DD-RSH-CAM gives LiSO$_3$F (C2/m) (-1.5% (001) biaxial strain) a calculated E$_g$^dir of 12.07 eV. PBEsol0 gives NH$_4$At (Imm2) (+1% (001) biaxial strain) a calculated E$_g$^dir of 4.422 eV. PBEsol predicts that TiZnF$_6$ (C2/m) has a calculated E$_g$^dir of 4.389 eV. DSH predicts that CuAuK$_2$S$_2$ (C2/m) (using the K$_2$AuCuSe$_2$ cell parameters) has a calculated E$_g$^dir of 3.611 eV. HSE06 gives In$_2$LiSbTe$_2$ (I$\bar{4}$m2) (+0.75% (110) biaxial strain) a calculated E$_g$^dir of 1.076 eV, a strain energy per atom of 0.462 meV per atom and a mean in-plane stress σ$_∥$ (positive = tensile) of 0.291 GPa. PBE0-1/3 predicts that Sr2SeH2 (P-3m1) has a calculated E$_g$^dir of 4.915 eV. DD-r²SCANH gives tetragonal PbMgCs2Se4 (I-42m, no. 121) (with the lattice vectors of Cs2MgPbTe4) a calculated E$_g$^dir of 2.623 eV. HSE06 gives stannite-type SnZnCu$_2$Se$_4$ (+1% (110) biaxial strain) a calculated E$_g$^dir of 0.556 eV. When unstrained SnZnCu2Se4 (I-4) is measured, the band gap is 1.0 eV. HSE06 gives monoclinic Cu$_2$GeS$_3$ (+1% (010) biaxial strain) a calculated E$_g$^dir of 1.287 eV, a strain energy per atom of 1.651 meV per atom and a mean in-plane stress σ$_∥$ (positive = tensile) of 1.406 GPa. Experiment gives unstrained Cu2GeS3 (Cc) a band gap of 1.59 eV (exciton photoluminescence). PBEsol predicts that NaInS2 (R3m) (on the lattice of NaScS2) has a calculated E$_g$^dir of 2.090 eV. HISS gives Li3Au3H4F2 (Cm) a calculated E$_g$^dir of 1.979 eV. WC predicts that AlAuTi (F$\bar{4}$3m) has a calculated E$_g$^dir of 0.756 eV. HSE06 gives FrBrCl (C2/m) (under an applied pressure of 2 GPa) a calculated E$_g$^dir of 3.225 eV. HISS+SOC predicts that Zn$_2$BaN$_2$ (P$\bar{3}$m1) has a calculated E$_g$^dir of 2.446 eV. HSE06 predicts that Sr2ThLi2S5 (C2/m) has a calculated E$_g$^dir of 2.755 eV. r2SCAN predicts that GeSi$_3$ (Pmma) (+1% [100] uniaxial strain) has a calculated E$_g$^dir of 0.676 eV.